Simulation summary

Crystal	Space group	measured	Functional	Bulk modulus K [GPa]
SrRuGe	P4/nmm	-	r2SCAN+rVV10	53
Ca13Bi3Se4I9	R3	-	DFT-r2SCAN	25
YAc8Sc7O24	P-1	-	DFT-r2SCAN	155
Ni2SbTe2	P6_3/mmc	-	DFT-r2SCAN	39
EuCo5	Cmcm	-	DFT-r2SCAN	117
K2AgSb	Cmcm	-	r2SCAN+rVV10	21
Tb2Fe2NiSi5	Ibam	-	DFT-r2SCAN	133
alpha-B2O3	P3121	B2O3 (Cmc21): bulk modulus = 169 GPa (powder, synchrotron X-ray diffraction in a diamond anvil cell)	DFT-r2SCAN	51
KSc4As2Te3	P63/mmc	-	DFT-r2SCAN	56
FrAc2SbTe2	P6_3/mmc	-	r2SCAN+D4	32
HgCd3O4	I-42m	-	DFT-r2SCAN	104
Al2(TeO3)3	P63/m	-	DFT-r2SCAN	50
TaNi4Zn	F-43m	-	DFT-r2SCAN	222
Ca2GeSiN4	I-4	-	DFT-PBEsol	131
Na2PtO2	Immm	-	DFT-r2SCAN	79
Cu3AuP4N8	P-4	-	DFT-r2SCAN	213